Compound	Space group	Case	Theory	Remark	Result	observed
IrNbSi	F-43m	-	DFT (PBEsol)	-	birefringence n∥ − n⊥ relative to the optic axis 0.000	-
delafossite copper(I) aluminate	R-3m	-	HSE06+BSE	-	optical transition energy (median) 4.876 eV	-
Pt3Al3Nb2	Pmmm	m/n superlattice, m = 1, n = 1	r2SCAN+SOC	-	density of electronic states g(E) within roughly 0.4 eV on either side of the Fermi level 0.677 states/eV per atom	-
Hf2CoNi	Amm2	-	PET-OMat-S (machine-learned potential)	-	polycrystalline shear modulus in the Voigt-Reuss-Hill approximation 36.39 GPa; Hill-averaged Young's modulus 101.1 GPa; isotropic Poisson ratio (VRH) 0.389; vL (polycrystal) 4.035 km s⁻¹; polycrystalline transverse sound velocity 1.719 km s⁻¹; θD^el 229.6 K	-
FeVMnSi	F-43m	m/n superlattice, m = 1, n = 1	rMS-RPBEl	not the ground state	magnetic moment per atom 1.10 Bohr magnetons per atom	-
PbLiNaGeBr6	R3	-	rSCAN	-	electron effective mass 0.85 m₀	-
CuAu-ordered Al0.5Ga0.5N	-	m/n superlattice, m = 1, n = 1	PET-OMat-S (machine-learned potential)	-	mean atomic volume 11.2 Å³ per atom	-
CuO (copper(II) oxide)	P4_2/mmc	-	r2SCAN meta-GGA	-	elastic stiffness coefficient c33 388.1 GPa; elastic stiffness coefficient c44 9.69 GPa; isotropic Poisson ratio (VRH) 0.431; vL (polycrystal) 5.676 km s⁻¹; polycrystalline transverse sound velocity 1.981 km s⁻¹; θD^el 304.0 K	CuO (C2/c): Poisson's ratio 0.31 (polycrystal, measured elastic data extrapolated to full density), Debye temperature 390 K (calorimetric, low-temperature heat capacity)
SnAg2AsS4	P1	-	optB88-vdW	-	density of electronic states g(E) within roughly 0.4 eV on either side of the Fermi level 0.387 states/eV per atom	-
HgAuCsTeSe	Pmma	m/n superlattice, m = 2, n = 2	r2SCAN meta-GGA	-	electron effective mass 0.50 m₀	-
GaNi4FeMnSi	P4mm	m/n superlattice, m = 2, n = 2	DFT (PBEsol)	-	ΔEf -0.32 eV per atom	-
InTi3Zr3Hf	P3m1	m/n superlattice, m = 2, n = 2	r2SCAN meta-GGA	-	mean atomic volume 20.7 Å³ per atom	-